crystal	space group	expt.	functional	remark	maximum zone-center phonon frequency (no LO-TO splitting) [1/cm]
La14Ti12O45	P1	-	r2SCANh	without LO-TO splitting	812
rock-salt ScN	Fm-3m	ScN (Fm-3m): highest zone-centre phonon = 340.7 cm⁻¹ (film, spectroscopic ellipsometry)	r2SCANh	without LO-TO splitting	306
SrHgTi2O6	P4_2mc, #105	-	r2SCANh	without LO-TO splitting	798
CaLu2O4	Fd-3m	-	r2SCAN0	without LO-TO splitting	604
YTiOsO6	P312, #149	-	DFT-HSE06	without LO-TO splitting	745
CaTiO3	Pbcm	-	r2SCANh	without LO-TO splitting	845
boron trisulfide	Cc, #9	-	DFT-r2SCAN	without LO-TO splitting	788
InGe2P	Cm, #8	-	r2SCAN+rVV10	without LO-TO splitting	373
Cu3Nb2O8	P-1	highest zone-centre phonon = 886 cm⁻¹ (powder, 295 K, Raman)	r2SCAN+U	without LO-TO splitting	808
TiSnO3	R3m, #160	TiSnO3 (R-3): highest zone-centre phonon = 706 cm⁻¹ (powder, 300 K, Raman)	r2SCANh	without LO-TO splitting	627
ZnTiMoO6	P2_12_12, #18	-	r2SCANh	without LO-TO splitting	939
ZnBe4(CN2)5	I-4, #82	-	r2SCANh	without LO-TO splitting	2176
Be2GaO2(BO3)	Imma, #74	-	DFT-r2SCAN	without LO-TO splitting	1333
TiO(SeO3)	P2_12_12_1, #19	-	r2SCAN+rVV10	without LO-TO splitting	875
BaGa2SiS6	P1, #1	-	DFT-r2SCAN	without LO-TO splitting	542
gallium monoselenide	Pnnm, #58	GaSe (ε, P-6m2): highest zone-centre phonon = 308 cm⁻¹ (298 K, A1' mode, Raman)	r2SCANh	without LO-TO splitting	303